First-principles data

formula  space group  system  experimental value  functional  remark  result
CuMn2NbO6  R3  -  -  r²SCAN+rVV10  -  volume per atom 10.7 A^3/atom
CrPt  Pmma  -2% biaxial strain in the (001) plane  -  DFT (r2SCAN)  -  longest Pt–X distance (X = first-shell neighbor) 2.776 Å; lattice strain perpendicular to the (001) planes 1.369 %
Nb3TeCl7  P3m1  -  -  PBEsol+DMFT  -  highest long-lived on-site d-electron moment in the paramagnetic (PM) phase 0.040 μB; maximum short-time (τ = 0) d-shell moment 1.598 μB
Fe3PtO  Pm-3m  magnetic moments in a 120° arrangement  -  vdW-DF2  -  magnetic moment 0.00 μB per atom
hexagonal lanthanum oxide  P-3m1  +2% strain along the [11-20] axis, no transverse cell relaxation  La2O3 (C-form, Ia-3): optical gap = 5.6 eV (film, onset of strong absorption, UV absorption edge)  BLYP  -  computed smallest direct gap 4.084 eV
Sn2Te3  R-3m  +2.4% biaxial strain in the (0001) plane  -  r²SCAN+rVV10  doubtful  E_strained − E_unstrained 6.090 meV/atom
Lu3O  P6_322  -  -  DFT (PBEsol)  -  bulk modulus B0 79 GPa
NaBa2O6At  Fm-3m  -  -  PET-MAD-S 1.6 (machine-learned potential)  -  volume per atom 15.3 A^3/atom
Ge3Si3C4  R3m  at 4 GPa  -  GFN1-xTB (tight binding)  doubtful: it relaxed to a cell whose proportions differ from the given one's by over 8%  density of states within about 0.2 eV of the Fermi energy 0.308 states/eV per atom
BaYCuTe3  Cmcm  -  volume = 30.44 Å³/atom (diffraction)  DFT (r2SCAN)  -  volume per atom 31.5 A^3/atom
CaVS3  Pnma  -  -  HSEsol  -  volume per atom 18.5 A^3/atom
Ni3AgSn3  Cm  lattice fixed to that of Ni3CuSn3  -  DFT (PBEsol)  -  density of states within about 0.2 eV of the Fermi energy 0.506 states/eV per atom